Computed values

With LDA, we obtain for cubic Cu2InTi (space group Fm-3m, no. 225) (on the lattice of TiCu2Al) a C44 of 134.9 GPa, a Hill-averaged Poisson ratio of 0.351, a longitudinal acoustic velocity (polycrystalline average) of 5.968 km/s, a polycrystalline transverse sound velocity of 2.863 km/s and a ΘD (elastic) of 409.4 K.
With PET-OMat-S (machine-learned potential), we obtain for tetragonal AlCuHf2 (space group P4/mmm, no. 123) (on the lattice of Ti2CuAl) a C44 of 118.7 GPa, a Hill-averaged Poisson ratio of 0.343, a longitudinal acoustic velocity (polycrystalline average) of 5.009 km/s, a polycrystalline transverse sound velocity of 2.449 km/s and a ΘD (elastic) of 330.2 K.
Calculations on L12 Al3Li with r²SCAN yield a C44 of 45.71 GPa, an unscreened plasma energy averaged over polarisation directions of 8.794 eV, a mean ρ0 × λ over crystal directions of 8.253 10⁻¹⁶ Ω m², a Hill-averaged Poisson ratio of 0.222, a longitudinal acoustic velocity (polycrystalline average) of 7.638 km/s and a polycrystalline transverse sound velocity of 4.568 km/s.
With PET-OMAD-S (machine-learned potential), we obtain for tetragonal NbW2 (space group I4/mmm, no. 139) a C44 of 89.86 GPa, a Hill-averaged Poisson ratio of 0.333, a longitudinal acoustic velocity (polycrystalline average) of 4.813 km/s, a polycrystalline transverse sound velocity of 2.409 km/s and a ΘD (elastic) of 317.4 K.
With GGA-PBEsol, we obtain for cubic CuLi2Sn (space group F-43m, no. 216) a C44 of 59.13 GPa, a Hill-averaged Poisson ratio of 0.241, a longitudinal acoustic velocity (polycrystalline average) of 4.457 km/s, a polycrystalline transverse sound velocity of 2.602 km/s and a ΘD (elastic) of 348.3 K.
With PET-OMAD-S (machine-learned potential), we obtain for LaOs2Si2 (space group I4/mmm) a C44 of 85.37 GPa, a Hill-averaged Poisson ratio of 0.266, a longitudinal acoustic velocity (polycrystalline average) of 4.696 km/s, a polycrystalline transverse sound velocity of 2.652 km/s and a ΘD (elastic) of 337.8 K.
Measurements on GeTe (R3m) find a Poisson's ratio of 0.27 (resonant ultrasound spectroscopy at room temperature), a longitudinal speed of sound of 3437 m/s, a transverse speed of sound of 1.959 km/s (rhombohedral, ceramic, 300 K, ultrasonic flaw detector) and a Debye temperature of 215.3 K (rhombohedral, ceramic, 300 K, from elastic constants, derived from ultrasonic sound velocities). Calculations on α-GeTe (space group R3m) with PET-OMAD-S (machine-learned potential) yield a C44 of 41.30 GPa, a Hill-averaged Poisson ratio of 0.220, a longitudinal acoustic velocity (polycrystalline average) of 3.472 km/s, a polycrystalline transverse sound velocity of 2.079 km/s and a ΘD (elastic) of 230.9 K.
With Stillinger-Weber (force field), we obtain for trigonal HgSSeZn (space group P3m1, no. 156) a C44 of 25.20 GPa, a Hill-averaged Poisson ratio of 0.335, a longitudinal acoustic velocity (polycrystalline average) of 3.941 km/s, a polycrystalline transverse sound velocity of 1.965 km/s and a ΘD (elastic) of 228.3 K.
Measurements on AlRu (Pm-3m) find a Poisson's ratio of 0.28 (polycrystal, experimental column of Table 8). With MACE-MPA-0 (machine-learned potential), we obtain for hexagonal AlRu (space group P63/mmc, no. 194) a C44 of 82.26 GPa, a Hill-averaged Poisson ratio of 0.321, a longitudinal acoustic velocity (polycrystalline average) of 5.942 km/s, a polycrystalline transverse sound velocity of 3.050 km/s and a ΘD (elastic) of 422.5 K.
Measurements on ZrSiO4 (zircon, I41/amd) at ambient pressure find a C44 of 113.3 GPa, a Poisson's ratio of 0.25 (298 K), a longitudinal speed of sound of 8.935 km/s (single crystal, 298 K, Hill average from single-crystal elastic constants, ultrasonic pulse), a transverse speed of sound of 4.828 km/s (single crystal, 298 K, Hill average from single-crystal elastic constants, ultrasonic pulse) and a Debye temperature of 725 K (from elastic constants set iii). With PET-OMAD-S (machine-learned potential), we obtain for ZrSiO4 (space group I41/amd) (at 10 GPa) a C44 of 107.6 GPa, a Hill-averaged Poisson ratio of 0.320, a longitudinal acoustic velocity (polycrystalline average) of 9.034 km/s, a polycrystalline transverse sound velocity of 4.646 km/s and a ΘD (elastic) of 708.8 K.
When BTi (Pnma) is measured, the Debye temperature is 662 K (calorimetric, traces of TiB2, low-temperature specific heat). With LDA, we obtain for rock-salt BTi (space group Fm-3m, no. 225) a C44 of 45.44 GPa, a Hill-averaged Poisson ratio of 0.307, a longitudinal acoustic velocity (polycrystalline average) of 8.414 km/s, a polycrystalline transverse sound velocity of 4.442 km/s and a ΘD (elastic) of 663.5 K.
Calculations on AuPd2In (space group P-3m1) (on the lattice of AuAg2In) with PET-MAD-S 1.6 (machine-learned potential) yield a C44 of 22.54 GPa, a Hill-averaged Poisson ratio of 0.376, a longitudinal acoustic velocity (polycrystalline average) of 3.237 km/s, a polycrystalline transverse sound velocity of 1.444 km/s and a ΘD (elastic) of 182.4 K.
Calculations on CaCSe3 (space group R-3c) with MACE-MPA-0 (machine-learned potential) (remark: doubtful: it relaxed to a cell whose proportions differ from the given one's by over 8%) yield a C44 of 10.83 GPa, a Hill-averaged Poisson ratio of 0.403, a longitudinal acoustic velocity (polycrystalline average) of 3.079 km/s, a polycrystalline transverse sound velocity of 1.242 km/s and a ΘD (elastic) of 139.6 K.
Calculations on tetragonal Al2NP (space group P-4m2, no. 115) with PET-OMAD-S (machine-learned potential) yield a C44 of 78.44 GPa, a Hill-averaged Poisson ratio of 0.272, an empirical Vickers hardness estimate of 9.985 GPa, a longitudinal acoustic velocity (polycrystalline average) of 8.715 km/s, a polycrystalline transverse sound velocity of 4.878 km/s and a ΘD (elastic) of 658.7 K.
Calculations on CuPt-ordered InP0.5As0.5 with GGA-PBEsol yield a C44 of 25.52 GPa, a Hill-averaged Poisson ratio of 0.293, an empirical Vickers hardness estimate of 4.419 GPa, a longitudinal acoustic velocity (polycrystalline average) of 4.381 km/s, a polycrystalline transverse sound velocity of 2.372 km/s and a ΘD (elastic) of 263.4 K.
With r²SCAN, we obtain for cubic ordered Ta0.5Nb0.5Mo (space group Fm-3m, no. 225) a C44 of 58.32 GPa, an unscreened plasma energy averaged over polarisation directions of 8.103 eV, a mean ρ0 × λ over crystal directions of 6.761 10⁻¹⁶ Ω m², a Hill-averaged Poisson ratio of 0.348, a longitudinal acoustic velocity (polycrystalline average) of 5.408 km/s and a polycrystalline transverse sound velocity of 2.610 km/s.
Calculations on half-Heusler AsCoZr with LDA yield a C44 of 87.25 GPa, a Hill-averaged Poisson ratio of 0.276, a longitudinal acoustic velocity (polycrystalline average) of 6.155 km/s, a polycrystalline transverse sound velocity of 3.421 km/s and a ΘD (elastic) of 453.7 K.
Calculations on cubic Mo2TaW (space group Fm-3m, no. 225) with r²SCAN yield a C44 of 99.59 GPa, an unscreened plasma energy averaged over polarisation directions of 7.423 eV, a mean ρ0 × λ over crystal directions of 7.871 10⁻¹⁶ Ω m², a Hill-averaged Poisson ratio of 0.306, a longitudinal acoustic velocity (polycrystalline average) of 5.481 km/s and a polycrystalline transverse sound velocity of 2.896 km/s.
With SevenNet-l3i5 (machine-learned potential), we obtain for tetragonal HfN4NbZr2 (space group I-4m2, no. 119) a C44 of 79.05 GPa, a Hill-averaged Poisson ratio of 0.320, a longitudinal acoustic velocity (polycrystalline average) of 6.755 km/s, a polycrystalline transverse sound velocity of 3.478 km/s and a ΘD (elastic) of 509.3 K.
With PET-OMAD-S (machine-learned potential), we obtain for tetragonal AlIn2Sb3 (space group I-4m2, no. 119) a C44 of 30.82 GPa, a Hill-averaged Poisson ratio of 0.283, an empirical Vickers hardness estimate of 3.502 GPa, a longitudinal acoustic velocity (polycrystalline average) of 3.812 km/s, a polycrystalline transverse sound velocity of 2.096 km/s and a ΘD (elastic) of 217.7 K.
Calculations on trigonal AlCuTi (space group P3m1, no. 156) with PET-OMAD-S (machine-learned potential) yield a C44 of 35.81 GPa, a Hill-averaged Poisson ratio of 0.366, a longitudinal acoustic velocity (polycrystalline average) of 5.380 km/s, a polycrystalline transverse sound velocity of 2.475 km/s and a ΘD (elastic) of 341.8 K.
Calculations on trigonal ordered Sn0.25Si0.75 (space group P3m1, no. 156) (+2% biaxial strain in the (0001) plane) with GGA-PBEsol yield a C44 of 35.11 GPa, a strain energy of 9.260 meV per atom, a mean in-plane stress (negative in compression) of 3.135 GPa, a Hill-averaged Poisson ratio of 0.235, a longitudinal acoustic velocity (polycrystalline average) of 5.792 km/s and a polycrystalline transverse sound velocity of 3.409 km/s.
Experiment gives Ta (Im-3m) a C44 of 82.6 GPa (cubic, single crystal, 298 K), a Poisson's ratio of 0.35 (body-centered cubic), a longitudinal speed of sound of 4.1 km/s (polycrystal, 293 K), a transverse speed of sound of 2.03 km/s and a Debye temperature of 240 K (low-temperature value). Calculations on bcc Ta with GGA-PBEsol yield a C44 of 77.16 GPa, a Hill-averaged Poisson ratio of 0.349, a longitudinal acoustic velocity (polycrystalline average) of 4.226 km/s, a polycrystalline transverse sound velocity of 2.036 km/s and a ΘD (elastic) of 261.4 K.
Experimentally, InN (P63mc) has a C44 of 55 GPa (film, grazing-incidence inelastic x-ray scattering). Calculations on wurtzite InN (space group P63mc) (+2.4% biaxial strain in the (0001) plane) with GGA-PBEsol yield a C44 of 52.18 GPa, a strain energy of 12.73 meV per atom, a mean in-plane stress (negative in compression) of 5.577 GPa, a Hill-averaged Poisson ratio of 0.300, a longitudinal acoustic velocity (polycrystalline average) of 5.302 km/s and a polycrystalline transverse sound velocity of 2.832 km/s.